Simulation summary

At the r2SCAN+SOC level, IrRu₂ (space group I4/mmm, no. 139) shows a density of states N(E) averaged over approximately EF ± 0.2 eV of 0.936 states/eV per atom. According to PET-MAD-S 1.6 (machine-learned potential), HfTaW (space group Imma, no. 74) (remark: without LO-TO splitting) has an ω_max(Γ) of 228 cm^-1. At the r²SCAN level, AgHg2InTe4 (space group I-42m) shows a formation enthalpy of -0.29 eV/atom. At the optB88-vdW level, SnTe (stannous telluride) (space group R3̄m, no. 166) shows a volume per atom of 36.2 Å3/atom. Experimentally, SnTe (Fm-3m) has a volume of 31.45 Å³/atom (diffraction). At the r2SCANh+SOC level, La₂Zr₂O₅S₂ (space group I4/mmm, no. 139) (under 6 GPa pressure) shows a volume per atom of 17.2 Å3/atom. At the GGA-PBEsol level, monoclinic barium carbonate shows a low-frequency dielectric constant of 8.1. Measurements on BaCO3 (Pnma) find a static permittivity of 8.5 (at 167 kHz). According to GGA-PBEsol, Fe₃Al (triiron aluminide) (space group Fm3̄m, no. 225) has a magnetic moment per atom of 1.43 μB/atom. Experiment gives it a saturation moment per atom of 1.3 μB. According to r2SCAN+D3(BJ)+SOC, CuAuAg₄ (space group C2/m, no. 12) has a volume per atom of 16.0 Å3/atom.